Simulation summary

[hybrid DFT (HSE06)] La2YIn3S6 (space group #12), +2.25% biaxial strain in the (010) plane: V/N = 28.8 A^3/atom
[hybrid DFT (HSE06)] MnPd3Ni12 (space group #123): V/N = 12.4 A^3/atom
[DFT (r2SCAN)] ordered Cd0.8Hg0.2O (space group #12), +2.4% biaxial strain in the (001) plane: V/N = 13.7 A^3/atom
[r2SCAN+D3(BJ)-ATM+SOC] Hf3Nb3Ir2 (space group #25): V/N = 17.9 A^3/atom
[MACE-MPA-0 (machine-learned potential)] LuSnO (space group #129): V/N = 19.2 A^3/atom
[DFT (r2SCAN)] Nb4Co3Ni3Cu2 (space group #6), +0.8% biaxial strain in the (001) plane: V/N = 12.9 A^3/atom
[DFT (r2SCAN)] BaF2 (space group P63/mmc), at 4 GPa: V/N = 15.8 A^3/atom; vs observed: BaF2 (Fm-3m) at ambient pressure: volume = 19.86 Å³/atom (diffraction)
[DFT (r2SCAN)] CdSn2Se3 (space group #139): V/N = 26.1 A^3/atom
[EAM (force field)] CoAu4Cu5 (space group #156): V/N = 14.3 A^3/atom
[DFT (PBEsol)] Zr3O (space group #182): V/N = 17.4 A^3/atom; vs observed: Zr3O (R-3c): volume = 17.83 Å³/atom (diffraction)
[PBEsol+U] La3FeIn (space group #221): V/N = 27.8 A^3/atom
[EAM (force field)] NiPt2Cu5 (space group Pmmm) (remark: doubtful: it relaxed to a cell whose proportions differ from the given one's by over 8%): V/N = 11.8 A^3/atom
[DFT (r2SCAN)] Mn2CdGa (space group #123) (remark: doubtful): V/N = 16.4 A^3/atom
[BEEF-vdW] Ni2B (space group #140): V/N = 8.9 A^3/atom; vs observed: volume = 8.82 Å³/atom (diffraction)
[r2SCAN+D3(BJ)] C18H8N4Se2 (space group C2/m): V/N = 10.5 A^3/atom
[r2SCAN+SOC] cubic GeTe: V/N = 26.7 A^3/atom; vs observed: volume = 26.81 Å³/atom (diffraction)
[DFT (PBEsol)] Fe3Zn (space group #166), spins ferromagnetic: V/N = 10.9 A^3/atom
[PET-OMAD-S (machine-learned potential)] Pt2CuZn (space group #225): V/N = 13.5 A^3/atom
[DFT (LDA)] C2H5Cl (space group #14), at 3 GPa: V/N = 7.6 A^3/atom; vs observed: C2H5Cl (P21/c) at ambient pressure: volume = 11.05 Å³/atom (120 K, diffraction)
[HISS] Mo2TaNbAs6 (space group Cm), at 12 GPa: V/N = 16.4 A^3/atom
[r2SCAN+SOC] SrAg2Sn2 (space group #59): V/N = 25.5 A^3/atom; vs observed: SrAg2Sn2 (I4/mmm): volume = 25.58 Å³/atom (diffraction)
[SevenNet-0 (machine-learned potential)] Fe7Cr6 (space group #166), +2% biaxial strain in the (0001) plane: V/N = 11.6 A^3/atom
[BEEF-vdW] L12-ordered Fe3Pt: V/N = 13.2 A^3/atom; vs observed: volume = 12.97 Å³/atom (diffraction)
[MS-PBEl] HfAlGa2 (space group P4/mmm): V/N = 16.8 A^3/atom
[SevenNet-0+D3(BJ) (machine-learned potential)] ordered In0.6Al0.4Sb0.6As0.4 (space group #8), at 0.5 GPa: V/N = 29.4 A^3/atom
[rVV10] SiCl2F3I (space group Cmce), at 0.5 GPa: V/N = 21.7 A^3/atom
[PET-OMat-S+D3(BJ) (machine-learned potential)] C6H2F4 (space group #14), at 4 GPa: V/N = 9.4 A^3/atom; vs observed: C6H2F4 (P21/c) at ambient pressure: volume = 11.81 Å³/atom (173 K, diffraction)
[rev-vdW-DF2] As4SeS2 (space group R-3m): V/N = 21.4 A^3/atom
[r2SCAN+rVV10] BaAg2Si (space group R3m): V/N = 25.4 A^3/atom
[DFT (PBEsol)] ordered Hf1.5Ti0.5N (space group #38), +0.5% biaxial strain in the (001) plane: V/N = 14.4 A^3/atom
[hybrid DFT (HSE06)] Fe3GeO4 (space group #121), at 3 GPa (remark: not the ground state): V/N = 12.7 A^3/atom
[r2SCAN+SOC] Hg2PoTe (space group #123), +3% uniaxial strain along [110]: V/N = 30.2 A^3/atom